First-principles data

[LDA] molybdenum phosphide (space group No. 187), 10 GPa (remark: without LO-TO splitting): top zone-centre optical mode = 449 cm^-1 [expt.: MoP (P-6m2) at ambient pressure: highest zone-centre phonon 409 cm⁻¹ (single crystal, Raman at room temperature)]
[r2SCAN] K2O6WZr (space group No. 123), 9 GPa: average volume per atom = 12.7 Å^3/atom
[PBE] Ru2CoNiSi8 (space group R3m): formation energy = -0.35 eV/atom
[SevenNet-0 (machine-learned potential)] Ag3Ni (space group No. 221): polycrystalline longitudinal sound velocity = 3.504 km s⁻¹, polycrystalline transverse sound velocity = 1.517 km s⁻¹, ΘD (elastic) = 201.6 K